Calculated properties

Formula  Space group  System  Theory  Result  measured
Mn3S4  Fd-3m  +1.2% biaxial strain in the (111) plane  DFT (PBE)  a-axis length 10.04 Å; density 3.853 g/cm^3; mean nearest-neighbour (NN) spacing 2.352 Å; minimum first-shell coordination distance d_min of S 2.317 Å; largest S–ligand distance in the first coordination shell 2.431 Å  -
hexagonal lanthanum chloride  P6_3/m  -0.8% biaxial strain in the (0001) plane  DFT (PBE)  computed Eg 3.96 eV  unstrained LaCl3 (P63/m): optical gap = 6.53 eV (10 K, luminescence excitation spectrum)
CoNiSi4  P4/mmm  -1.2% biaxial strain in the (001) plane  revPBE  cell volume per atom 13.1 Å³/atom  -
Hg3S2Se  P3m1  -  PET-MAD-S 1.6 (machine-learned potential)  heat of formation -0.23 eV per atom  -